compound & method & compression modulus [GPa] & measured \\
\hline
cubic arsenic(III) oxide & r²SCAN & 9 & bulk modulus 10.78 GPa (high-pressure XRD) \\